Simulation summary

CuAu-I ordered InGaAs2 in P-4m2 by r²SCAN+D3(BJ) → computed minimum direct band gap 0.324 eV; vs expt.: Ga0.5In0.5As (alloy, F-43m): band gap 0.75 eV
B4NP3 in R3m by HSE03 → computed minimum direct band gap 1.621 eV
ZnPb2STe2 in P3m1 by PBEsol → computed minimum direct band gap 0.903 eV
TaBiBa2O6 in Pmm2, biaxially strained by +3% in the (001) plane by HSE06@PBE → computed minimum direct band gap 3.357 eV; vs expt.: TaBiBa2O6 (R-3): band gap 3.2 eV (film, 40 nm, optical absorption)
Sc2YAlN4 in P4/mmm by PBEsol0 → computed minimum direct band gap 1.776 eV
LaRbF4 in R-3m by GW (G0W0@PBE) (remark: doubtful) → computed minimum direct band gap 13.73 eV
MoSe2, sheet by HSE06 → computed minimum direct band gap 2.065 eV
ordered ZnTe0.5Se0.5 in P-6m2, 3 GPa by r2SCAN (remark: doubtful: the gap is so narrow that the bands may be crossed or inverted) → computed minimum direct band gap 0.038 eV; vs expt.: ZnTe0.5Se0.5 (alloy, F-43m) at ambient pressure: band gap 2.3 eV
InAlPAs in Pmm2, at 1 GPa by HSE06 → computed minimum direct band gap 1.676 eV
ordered Sc0.5In0.5N in P4/mmm, -0.5% uniaxial strain parallel to [100] by GW (G0W0@PBEsol) → computed minimum direct band gap 1.419 eV
ordered GeTe0.5Se0.5 in R3m, biaxially strained by -2% in the (0001) plane by PBEsol (remark: doubtful: the gap is so narrow that the bands may be crossed or inverted) → computed minimum direct band gap 0.389 eV
fluorite ZrO2 by HSE06 → computed minimum direct band gap 5.365 eV; vs expt.: ZrO2 (monoclinic, P21/c): smallest direct gap 5.3 eV (electron energy loss spectroscopy)